Formula, Symmetry, System, Theory, Remark, Result, measured
monoclinic MgIn2Se2Te2, "C2, #5", -, r2SCAN, -, electron effective mass m* 0.19 mₑ, -
orthorhombic Ni4AgCu, "Amm2, #38", -, r2SCAN, -, incompressibility 170 GPa, -
monoclinic Nb5Rh, "C2/m, #12", -, r2SCAN, -, "near-Fermi-level density of states (DOS, window half-width ≈ 0.2 eV) 0.604 states/eV per atom", -
trigonal In2AlP2As, "P3m1, #156", "under biaxial strain of +1.6% in the (0001) plane, other dimensions fixed", LAK, -, electron effective mass m* 0.13 mₑ, -
rhombohedral MgSbSe3, "R-3, #148", -, SevenNet-0+D3(BJ) (machine-learned potential), without LO-TO splitting, ω_max(Γ) 236 cm^-1, -
B2 rhodium aluminide, "Pm-3m, #221", biaxially strained by -1% in the (110) plane, TASK, -, calculated energy gap 0.00 eV, -
L10 VRh, -, at a pressure of 12 GPa, GW (G0W0@PBEsol), -, "near-Fermi-level density of states (DOS, window half-width ≈ 0.2 eV) 0.969 states/eV per atom; Fermi velocity averaged over the Fermi surface 4.621 10⁵ m/s", -
tetragonal sodium antimony disulfide, "P4/mmm, #123", -, SevenNet-0 (machine-learned potential), -, mean atomic volume 21.8 Å³/atom, NaSbS2 (P-1): volume 23.95 Å³/atom (diffraction)